First-principles data

crystal; symmetry; system; functional; remark; result; measured
monoclinic VTiN2; #12; -; WC; -; calculated energy gap 0.0 eV; -
AuAgZn2; Fm-3m; -; PBEsol+SOC; -; "stiffness matrix element C44 64.26 GPa; Poisson's ratio (Voigt–Reuss–Hill average) 0.406"; -
tetragonal Ga2ZnV; #119; -1.2% uniaxial strain along [001]; PBEsol; -; atomic volume 14 Å³/atom; -
Sr5Pd; P4/mmm; -; SevenNet-0 (machine-learned potential); without LO-TO splitting; ω_max(Γ) 110 cm-1; -
orthorhombic AlIn2NAs2; #44; -; PET-OMat-S (machine-learned potential); -; formation energy -0.2 eV atom⁻¹; -
rhombohedral ZrPbO3; #167; -; PBEsol; -; atomic volume 14 Å³/atom; ZrPbO3 (Pbam): volume 14.27 Å³/atom (100 K, diffraction)
orthorhombic VSc2AsO8; #38; +2.25% biaxial strain in the (001) plane, other dimensions held; HSE06; -; calculated energy gap 4.9 eV; -
monoclinic In5K7Sb4O16; #3; -; r2SCANh; -; calculated energy gap 1.2 eV; -